Calculated properties

We ran GGA-PBE on TaCrN2 in P-6 and found that its calculated density is 10.50 g/cm3, its mean distance to the closest neighbouring atom is 2.043 Å, its a-axis lattice constant is 5.067 Å, its cell length c is 5.570 Å and its mean distance d$_{avg}$ of the 6 nearest atoms from the Cr site is 2.070 Å.
When ordered Ga$_{0.875}$Al$_{0.125}$P$_{0.375}$As$_{0.625}$ in Pm ((001) biaxial strain, ε = +1%) is calculated with GGA-PBEsol, the volume is 22.0 Å3/atom.
We ran RPBE on cubic cesium silver manganese fluoride (Cs₂AgMnF₆) in Fm-3m, #225 and found that its magnetic moment per atom is 0.40 μ_B/atom.
We ran GGA-PBE on Nb$_{2}$Mo in P-3m1 and found that its average DOS within approximately ±0.2 eV of the Fermi level is 0.847 states/eV per atom.
When Mg$_{3}$SnSe$_{2}$Te$_{2}$ in Pmmm ([001] axis strained uniaxially by +1.5%) is calculated with PET-OMAD-S (machine-learned potential), the volume is 24.7 Å3/atom.
We ran PET-OMAD-S (machine-learned potential) on LaRe$_{3}$Si$_{2}$ in P6/mmm ((0001) biaxial strain, ε = +1%) and found that its volume is 17.1 Å3/atom.
We ran LDA on Ge2Sn in P3m1 (-2.25% biaxial strain in the (0001) plane, other dimensions held) and found that its average DOS within approximately ±0.4 eV of the Fermi level is 0.158 states/eV per atom.
We ran GGA-PBEsol on MgCdHgSe$_{3}$ in P3m1 and found that its lowest zone-center optical phonon frequency (negative if imaginary) is 23.34 cm⁻¹.
When Ga4Al2N5P in P3m1 is calculated with PET-OMAD-S (machine-learned potential), the lowest zone-center optical phonon frequency (negative if imaginary) is 62.98 cm⁻¹.
When ordered PbHf$_{0.5}$Ti$_{0.5}$O$_{3}$ in I4mm is calculated with GGA-PBEsol, the formation energy per atom is -2.47 eV per atom.
We ran PET-OMat-S (machine-learned potential) on tin(II) telluride in R3m and found that its volume is 33.2 Å3/atom. In the lab, SnTe (Fm-3m) shows a volume of 31.11 Å³/atom (diffraction).
We ran LDA on MnSe2 in Pa-3 (spins alternating (001) planes) and found that its average DOS within approximately ±0.4 eV of the Fermi level is 0.867 states/eV per atom and its maximum site-projected spin moment is 1.797 μ_B. In the lab, MnSe2 (pyrite, Pa-3) shows an ordered moment of 5 μB (for Mn).
When AsAlNSb in R3m is calculated with PET-MAD-S 1.6 (machine-learned potential), the volume is 20.6 Å3/atom.
When BaPdZnAs$_{2}$ in C2/m is calculated with GGA-PBE, the a-axis lattice constant is 13.03 Å, the lattice parameter b is 4.294 Å, the cell length c is 8.644 Å, the calculated density is 6.710 g/cm3, the mean distance to the closest neighbouring atom is 2.737 Å and the lattice parameter β (conventional cell) is 110.0 deg.
When SnHgSeTe in Pmm2 ([001] axis strained uniaxially by -3%) is calculated with PW91, the computed bandgap energy is 0.00 eV.
When RbNaO in P4/nmm is calculated with PBE0@PBE, the computed bandgap energy is 2.87 eV.
When ordered In$_{0.5}$Al$_{0.5}$ in Cmmm is calculated with optB86b-vdW, the average DOS within approximately ±0.2 eV of the Fermi level is 0.470 states/eV per atom and the average Fermi velocity is 14.25 10⁵ m/s.
We ran GFN1-xTB (tight binding) on a sheet of ZrS2 (-2% biaxial strain in its plane) and found that its lowest zone-center optical phonon frequency (negative if imaginary) is 179.2 cm⁻¹.
We ran PBE+D3(BJ)-ATM on ordered AlP$_{0.5}$As$_{0.5}$ in P3m1 ((11-20) biaxial strain, ε = -4.5%) and found that its hole eff. mass (directional harmonic avg.) is 0.403 mₑ.
We ran PW91 on Ag$_{2}$CoMnO$_{4}$ in I-4m2 and found that its volume is 11.8 Å3/atom.
When indium tantalate in Cmmm ((100) biaxial strain, ε = -2%) is calculated with PBE0@PBE, the computed bandgap energy is 5.00 eV.
We ran PET-OMat-S (machine-learned potential) on ZnSnAs2 in P3m1 and found that its elastic tensor component C$_{44}$ is 19.63 GPa, its isotropic Poisson ratio (VRH) is 0.282, its polycrystalline longitudinal sound velocity is 3.988 km s⁻¹, its speed of sound (shear waves, polycrystal) is 2.197 km s⁻¹ and its Θ$_{D}$ (elastic) is 244.7 K. When ZnSnAs2 (I-42d) is measured, the transverse speed of sound is 2.49 km/s. When ZnSnAs2 (chalcopyrite, I-42d) is measured, the Debye temperature is 271 K (calorimetric, 0 K value, low-temperature specific heat).
When CdI2-type magnesium bromide ((0001) biaxial strain, ε$_{∥}$ = +1%, ε$_{⊥}$ = 0) is calculated with LDA (remark: doubtful), the lowest zone-center optical phonon frequency (negative if imaginary) is 100.0 cm⁻¹.
We ran HSE06@PBE on caesium selenide in P6$_{3}$/mmc (lattice fixed to that of Cs$_{2}$S) and found that its computed minimum direct band gap is 3.157 eV.